First-principles data

* Sn3Sb5 (tin antimonide) (space group No. 99): r²SCAN+SOC electronic DOS in a window of about ±0.2 eV centered on the Fermi energy 0.241 states/eV per atom
* ZrPbO2Se (space group No. 123), at 7.5 GPa: GGA-PBE (remark: without LO-TO splitting) ω_max(Γ) 448 cm^-1
* intermetallic TaNbW2 (space group No. 6): SCAN (remark: doubtful: it includes the strain energy of another functional's geometry) energy difference ΔE with respect to the P2/m ordered configuration -5.077 meV atom⁻¹
* TiPtSi (titanium platinum silicide) (space group No. 216): GW (G₀W₀@PBE) computed bandgap energy 1.29 eV
* SnSiGe2 (space group No. 160), +0.8% biaxial strain in the (0001) plane: GGA-PBE computed bandgap energy 0.00 eV
* CdZnAl4O8 (cadmium zinc aluminum oxide) (space group No. 216): GGA-PBEsol static dielectric constant κ 9.3
* Mg2SnSiO6 (space group Cc): GGA-PBEsol mass density 4.206 g/cm3, mean distance to the closest neighbouring atom 1.827 angstrom, unit-cell parameter a 9.864 angstrom, lattice constant b 9.220 angstrom, cell parameter along the c axis 5.236 angstrom, lattice angle β of the conventional cell 104.9 °
* ZnCaCd2Mg2S6 (space group No. 8): GGA-PBEsol softest optical mode frequency at q = 0 (negative if unstable) 42.19 cm^-1, average ε∞ 5.006, zero-frequency electronic refractive index (directional average) 2.237
* intermetallic FeRhPdAl (space group No. 47): GGA-PBEsol (remark: not the ground state) electronic DOS in a window of about ±0.2 eV centered on the Fermi energy 0.850 states/eV per atom, average electron speed at the Fermi level 2.878 10⁵ m/s, spin polarization ratio near the Fermi energy -58.04 %, largest on-site spin moment 2.927 μB
* GaAlPN (space group No. 6): HSE06@PBE (remark: doubtful: the step to a band edge, which was taken from another method's bands, may not hold here) computed minimum direct energy gap 1.010 eV
* Zr5C2O3 (space group R-3m): WC computed bandgap energy 0.00 eV
* PtVGeSi (space group Pm): PET-OMat-S (machine-learned potential) V/N 15.3 Å³ per atom
* Mg3ZnO4 (magnesium zinc oxide) (space group No. 221): r²SCAN V/N 9.4 Å³ per atom
* Pb3Ge2Se5 (space group No. 166): PET-OMat-S (machine-learned potential) K0 48 GPa
* Ti3Pt2CuAl6 (space group Imm2): LDA V/N 14.5 Å³ per atom
* intermetallic Pd2FeCo (space group No. 25), on the lattice of Mn2FeCo: GGA-PBE mean distance to the closest neighbouring atom 2.387 angstrom, ⟨d⟩ from the Pd site to its 12 NNs 2.459 angstrom
* PbSiCSn (space group No. 156), at 4 GPa: LDA V/N 18.2 Å³ per atom
* GaAlSbBi (space group No. 25): PET-MAD-S 1.6 (machine-learned potential) Voigt–Reuss–Hill shear modulus 25.70 GPa, polycrystalline Young's modulus (Hill) 65.14 GPa, VRH Poisson's ratio 0.267, polycrystalline longitudinal sound velocity 3.740 km/s, speed of sound (shear waves, polycrystal) 2.108 km/s, elastic-constant Debye temperature TD 223.0 K
* CdHgSe2 (cadmium mercury selenide) (space group No. 156), -1.2% uniaxial strain along [1-100]: optB88-vdW (remark: without LO-TO splitting) ω_max(Γ) 173 cm^-1
* RuCo2Cu (space group Cm), +3% biaxial strain in the (100) plane, other dimensions held: GGA-PBE electronic DOS in a window of about ±0.2 eV centered on the Fermi energy 1.198 states/eV per atom, average electron speed at the Fermi level 2.309 10⁵ m/s, spin polarization ratio near the Fermi energy -38.76 %, largest on-site spin moment 1.863 μB, strain-induced change in total energy 28.52 meV atom⁻¹
* Fe6CoPt (space group P4/mmm), +2% biaxial strain in the (001) plane: EAM (force field) strain-induced change in total energy 6.313 meV atom⁻¹, ⟨σ∥⟩ (tension positive) 4.384 GPa
* intermetallic GdRu4Ga8 (space group No. 139): PET-OMat-S (machine-learned potential) K0 128 GPa
* BiSn2PCl2, two-dimensional structure: MACE-MPA-0 (machine-learned potential) formation enthalpy -0.37 eV/atom
* MoW2Te6 (molybdenum tungsten telluride), two-dimensional structure: GGA-PBEsol mean 2D Young's modulus 92.84 N/m
* ZnO (zinc oxide), -3% biaxial strain in the (0001) plane: MS2 computed bandgap energy 0.70 eV [expt.: unstrained ZnO (P63mc): band gap 3.2 eV (bulk)]
* NiCu (space group Pm-3m), at 12 GPa: GGA-PBE unit-cell parameter a 2.779 angstrom, mass density 9.461 g/cm3, mean distance to the closest neighbouring atom 2.406 angstrom, ⟨d⟩ from the Ni site to its 8 NNs 2.406 angstrom
* anatase HfO2: HSE06@PBE computed minimum direct energy gap 6.471 eV [expt.: HfO2 (monoclinic, P21/c): smallest direct gap 5.61 eV (powder, 300 K, diffuse reflectance)]
* B2 CoSi: LDA V/N 10.2 Å³ per atom
* intermetallic MnCo (space group No. 166), +1% uniaxial strain along [11-20]: GGA-PBE electronic DOS in a window of about ±0.4 eV centered on the Fermi energy 1.639 states/eV per atom, spin polarization ratio near the Fermi energy 4.90 %, largest on-site spin moment 0.573 μB, strain-induced change in total energy 1.130 meV atom⁻¹, uniaxial stress σ (positive in tension) 3.533 GPa
* Pt2Au2CdGe (platinum gold cadmium germanide) (space group No. 187): GGA-PBE electronic DOS in a window of about ±0.2 eV centered on the Fermi energy 0.394 states/eV per atom
* intermetallic Hf2Ag (space group No. 139): LDA electronic DOS in a window of about ±0.2 eV centered on the Fermi energy 0.426 states/eV per atom, average electron speed at the Fermi level 4.899 10⁵ m/s
* InAlSn4C2 (space group P-6m2): r²SCAN electronic density of states at the Fermi level N(EF) 0.338 states/eV per atom